r²SCAN ΔSCF on r²SCAN+rVV10 geometries gives a surface O atom (bonded to Hf, and to Si of the adsorbate; accepting an H bond from O; 1.1 Å below the adsorbate-free surface's top heavy atom) beside reacted SiCl4 (split into Cl3Si (on O) and Cl (on Hf)) on am-HfO2 with a surface OH concentration of 6.7 per nm² (coverage 0.84 per nm²) (remark: its lab check passed, but had no case like this; one small patch, and a learned potential made the glass; other products may be lower) an O 1s BE (vs. E_vac of the adsorbate-free surface, one-point calibration to experiment) of 536.11 eV, a binding energy offset of the oxygen 1s photoemission peak from the substrate's own peak of 1.76 eV, an initial-state contribution to the O 1s core-level shift relative to the substrate peak of 0.99 eV and a relaxation contribution to the O 1s chemical shift with respect to the substrate peak of 0.77 eV.
B3LYP-D4/C-PCM with no outer waters predicts that the [Cu(C2H4NO2)(H2O)] species in an aqueous medium (distorted T-shaped, singlet, ligand bound by 1 amine N and 1 carboxyl O; ligand, in any protonation state: glycinate) has a maximum harmonic frequency ω_max of 3814 cm⁻¹.
r²SCAN+rVV10 predicts that wurtzite AlN with Zn on 12.5% of the cation sites and Ti on 12.5% of the cation sites (stress-free, one quasi-random Al36Zn6Ti6N48 cell, lowest unconstrained path found for polarization reversal in 48 formula units) has a volume per cation site (TS) of 21.90 Å³, a (c/a)_TS of 1.595 and a theoretical band gap (at the transition state) of 1.43 eV.
r²SCAN on r²SCAN+rVV10 geometries predicts that an F atom (bonded to Si, and to In of the surface) of intact adsorbed SiF4 on bare amorphous InGaZnO4 (coverage 0.86 per nm²) (remark: one small patch, and a learned potential made the glass) has a ground-state partial charge on F from Bader analysis of -0.84 e, a F Bader charge (core-hole state, incl. hole charge) of -0.05 e and an adsorbate Bader electron gain in the core-hole state (overstates charge transfer) of 0.19.
CCSD(T)//ωB97X-D3(BJ) gives the gas-phase dissociative ionization e⁻ + GaH(NH2) → Ga(NH2)⁺ + H + 2 e⁻ (remark: not checked against measurements) a thermochemical reaction threshold ΔE(0 K) of 9.87 eV.
r²SCAN+rVV10 predicts that RuCp2 adsorbed on Co(0001), with a full layer of H in fcc hollows (coverage 1.19 per nm², intact) (remark: not checked against measurements) has an E_ads (negative for stable adsorption) of -0.58 eV.
HSE06 on r²SCAN geometries predicts that an O atom (bonded to 4 In; 3.16 Å from the defect) at an O vacancy holding one H (charge +1; as H on metal; the missing O was bonded to 3 In and 1 Zn; nearest metals In at 2.0 Å, In at 2.2 Å, Zn at 2.2 Å, In at 2.7 Å and In at 3.5 Å) in a-In–Ga–Zn–O with cation ratio In:Ga:Zn = 5:1:3 (remark: such values missed their lab check; a learned potential made the glass; the sign means little, as η is near 1) has a NQCC C_Q for ¹⁷O of -1.29 MHz.
PBEsol ΔSCF on r²SCAN geometries gives the complex formed by the chlorine interstitial and carbon on a lattice site (Cl(i)–C(Si)) in diamond cubic Si (charge -1, atom: Cl with 1 Si at 2.04 Å and 1 C at 2.49 Å, part of the defect) (remark: such values missed their lab check, which had only other elements; one k-point can split like atoms by about 0.3 eV) a Cl 2p XPS chemical shift vs. interstitial Cl (q = +1) of -1.76 eV.
RPBE on r²SCAN geometries predicts that the aluminum interstitial (Al(i)) in W2N (space group I4_1/amd, no. 141) (remark: not checked against measurements; the host's order may not be its lowest; a lower, wholly distorted structure isn't counted; it pushes an atom of N off its site) has a solution energy of Al relative to bulk Al of 5.90 eV.
r²SCAN+rVV10 predicts that the etch step (*C)3Si(OH) + H2O(g) + H2O(g) → (*C)2Si(OH)2 + *CH + H2O(g) (H2O breaking the Si-C back bond, with a second H2O as the proton's relay) on 4H-SiC(0001) with all surface Si atoms passivated by one OH each (0.98 nm² cell) (remark: on the hexagonally stacked one of this polytype's two terraces; the saddle covers only a later part of the step) has a μ⊥(TS) − μ⊥(initial surface) per cell, positive toward the vacuum of 0.02 e Å.
transition-state theory on optB88-vdW//r²SCAN+rVV10 gives the reaction O-H* + Ru(EtCp)2 → O-Ru(EtCp)* + EtCpH (Ru(EtCp)2 = bis(ethylcyclopentadienyl)ruthenium) on methylated amorphous SiO2 with 2.8 Si-CH3/nm² and 1.4 OH/nm² (model of SiOCH) (1.45 nm² cell, gas at 10 Pa) (remark: r2SCAN+rVV10 missed its lab check on sticking probabilities; a higher saddle may lie on the way; one patch of a glass that a learned potential made; the product can fall back, so it assumes a further step that takes 1 s; the slab may have a lower form) a log10(net TOF / s⁻¹) at 150 °C, without competing reactions of -13.9, a log10(net TOF / s⁻¹) at 250 °C, without competing reactions of -10.6, a log10(net TOF / s⁻¹) at 350 °C, without competing reactions of -8.3 and a log10(net TOF / s⁻¹) at 450 °C, without competing reactions of -6.8.
r²SCAN gives substitutional N on an O site with added F near the amorphous Al2O3/amorphous InGaZnO4 interface (0.2 Å into the amorphous InGaZnO4 from interface 1) (remark: one site in one model; includes a wider rearrangement of the stack; not checked against measurements) an energy required to remove the F atom to a free neutral atom at fixed defect charge +2 of 3.82 eV and an energy required to remove the F atom to a free neutral atom at fixed defect charge +1 of 3.91 eV.
HSE06 gives a silicon–oxygen divacancy (V(Si)–V(O)) in HfSiO4 (space group I4_1/amd, no. 141) (in its lowest form at each charge) (remark: not checked against measurements) a (3-/2-) triple acceptor level above the valence band of 6.15 eV, a pressure coefficient of the (-2/-3) charge transition level with respect to the valence band edge of 14 meV/GPa and a pressure coefficient of EC − ε(-2/-3) of 10 meV/GPa.
r²SCAN predicts that Ti on Si's site in beta-Si3N4 (space group P63/m) (in its lowest form at each charge) (remark: the supercell may bias an open shell's anisotropy; not checked against measurements) has a lowest principal value of the defect elastic dipole, q = -2, Fermi energy at the valence-band maximum (expansion positive) of 9.1 eV, a middle principal elastic dipole moment at charge -2, Fermi level at VBM (sign convention: positive expands the crystal) of 22.8 eV and a maximum eigenvalue of the elastic dipole tensor Pij for q = -2 and EF = E_VBM (positive = expansive) of 24.2 eV.
r²SCAN+rVV10//rev-vdW-DF2 gives the elementary step AlClF2* → AlF2* + Cl* at the Al/Ni-terminated (110) surface of NiAl (remark: this method puts whole depositions too far uphill) a reaction energy at infinite separation of the adsorbed species of 0.40 eV.
LDA gives aluminum- and yttrium-doped Pca2_1 Hf0.5Zr0.5O2 with the two dopants on 6.25% and 6.25% of the cation sites respectively and 3.12% of the O sites vacant for charge compensation (stress-free, one quasi-random Hf14Zr14Al2Y2O62 cell, single domain, axis 1 the long one and 3 along the polarization as counted from fluorite) (remark: not checked against measurements) a stiffness tensor element c11 of 334 GPa, a stiffness tensor element c22 of 387 GPa, a stiffness tensor element c33 of 362 GPa, a stiffness tensor element c23 of 135 GPa, a stiffness tensor element c13 of 124 GPa and a stiffness tensor element c12 of 161 GPa.
PBEsol + Boltzmann transport with a constant relaxation time gives InTaS2 (space group P-6m2, no. 187) (r2SCAN structure) (remark: the same calculation in r2SCAN missed its lab check on Hall coefficients for a constant mean free path; a component's sign depends on the scattering that is assumed; so anisotropic that a polycrystal's value can lie far from the mean) an ordinary RH (B ∥ a, B → 0, 295 K) of 3.82 ×10⁻¹⁰ m³/C, an ordinary weak-field Hall coefficient at 295 K with the field along the c axis (negative for electron-like carriers) of 0.003 ×10⁻¹⁰ m³/C and a direction-averaged initial slope dρ_H/dB of the ordinary Hall resistivity at 295 K (negative if electron-like) of 2.55 ×10⁻¹⁰ m³/C.
HISS predicts that a platinum atom occupying a gallium lattice site (Pt(Ga)) in cubic GaAs (net spin 1 μB at charge 0 and 0 μB at charge -1) (remark: the spin is unsure) has a configuration-coordinate difference ΔQ between the q = 0 and q = -1 equilibrium geometries of 3.86 amu^½ Å and a max. atomic displacement, 0/-1 of 0.18 angstrom.
scalar-relativistic Hartree-Fock predicts that the La–Hg pair (neutral atoms, isolated) (lowest electronic state found, head-on collision, by centre-of-mass energy) (remark: not checked against measurements) has a distance of closest approach at 1000 eV of 0.787 angstrom and a distance of closest approach at 3000 eV of 0.579 angstrom.
r²SCAN+rVV10 predicts that Zr-substituted HfO2 (monoclinic, P21/c) with a Zr cation fraction of 25% (stress-free, one quasi-random Hf24Zr8O64 cell) has a density ρ of 9.097 g/cm^3 and an effective polar vibrational mode frequency of 348 cm⁻¹.
rev-vdW-DF2 gives the splitting of adsorbed N2 into 2 adsorbed nitrogen atoms on the molybdenum (110) surface carrying 12.5 NH species per square nanometer (1.12 nm² cell) (remark: the layer rearranges into a higher form than its reference, and a lower one may exist) a breaking N–N bond length in the transition state of 1.77 angstrom, an imaginary frequency of the transition state (magnitude, rigid slab) of 583 cm⁻¹, a net charge on the adsorbate at the saddle point (Bader partitioning) of -1.87 e and a ΔZPE‡ (forward) of -0.06 eV.
HSE06 gives substitutional hydrogen on an oxygen site, H_O, in amorphous indium gallium zinc oxide (In:Ga:Zn = 1:3:2) (Fermi level at the conduction band minimum, against ½O2 and ½H2) (remark: a learned potential made the glass; not checked against measurements) a SD of E_form over sites (charge state +1) of 0.47 eV.
PBE0-D3(BJ)//ωB97X-D3(BJ) gives the gas-phase dissociation Ta(NEt)Br3 → Ta(NEt)Br2 + Br (remark: not checked against measurements) a bond cleavage energy at 0 K of 4.25 eV.
HSE06 predicts that H at an interstitial site in amorphous Ga-Zn oxide (Ga:Zn = 1:2 at. ratio) (156-atom sample no. 4) (remark: a learned potential made the glass; not checked against measurements; the RPA puts such levels lower in energy) has a level depth EC − ε(+1/-1) with each charge at its own most stable site (charge -1 limited to the hydride form) of -0.49 eV and an energy separation EC − ET for the +1/-1 transition between the lowest-energy sites of the two charge states of -0.49 eV.
r²SCAN-D4//ωB97X-D3(BJ) predicts that gaseous SnMe3(tBu) (name: (tert-butyl)trimethyltin) (remark: not checked against measurements) has an ionization energy without geometry relaxation of 8.15 eV and an adiabatic IE of 7.30 eV.
ωB97M-V//ωB97X-D3(BJ) gives the gas-phase dissociative ionization e⁻ + SiCpMe → SiMe + Cp⁺ + 2 e⁻ (remark: not checked against measurements) a thermochemical reaction threshold ΔE(0 K) of 11.38 eV.
HISS gives amorphous In-Zn-O (In:Zn = 1:2) containing one interstitial O2 molecule (at a site beside a void where it rests at charge 0 as a triplet O2 molecule, with O bonded to no metal, and O bonded to no metal) (remark: a learned potential made the glass; not checked against measurements, and a related check on crystals missed; one site in one model) an effective correlation energy U of -0.22 eV.
r²SCAN gives an O atom (bonded to 2 In and 2 Ga; to 1 In and 2 Ga without the defect; 2.99 Å from the defect) at an O vacancy (charge 0; the missing O was bonded to 1 In and 2 Ga; nearest metals Ga at 1.4 Å, Ga at 2.0 Å, In at 2.1 Å, Ga at 3.4 Å and Ga at 3.4 Å) in amorphous In-Ga oxide (In:Ga = 1:2) (remark: such values missed their lab check; a learned potential made the glass) a NQCC C_Q for ¹⁷O of 3.18 MHz and an electric field gradient asymmetry parameter of 0.46.
r²SCAN gives Heusler Ni2TiGa (space group Fm-3m, no. 225) (remark: the lattice has imaginary phonons at 295 K in one or more functionals) an a of 5.832 angstrom. In experiments on it, a = 5.88 Å (diffraction).
PBE0-D3(BJ) predicts that the gas-phase reaction Nb(NtBu)H(NEt2)2 → Nb(NtBu)(NEt2) + HNEt2 has an absolute wavenumber of the transition state's imaginary normal mode of 1120 cm⁻¹, a Nb-H distance of the breaking bond at the TS of 1.922 angstrom, a Nb-N distance of the breaking bond at the TS of 2.102 angstrom and a TS N-H bond distance (bond being made) of 1.281 angstrom.
r²SCAN gives an added Y atom in a-TiN (relaxed from the largest voids, mean over sites) (remark: this method missed its lab check; a learned potential made the glass; the glass settled further at some sites; single hops understate the barrier to diffusion) a lowest single-hop migration barrier of 1.70 eV and a saddle-point energy of the lowest-barrier hop relative to bulk Y of 0.64 eV.
r²SCAN+rVV10 predicts that the etch step *Ru + *OH + HCl(g) → *Ru-Cl + H2O(g) (HCl turning OH into H2O; once the site has reacted with 1 HCl) on Ru(0001), with a quarter layer of O in hcp hollows (2×2) (1.01 nm² cell) (remark: not checked against measurements; a better way to the gas may need less) has a ΔE_des of the gaseous product of 0.42 eV.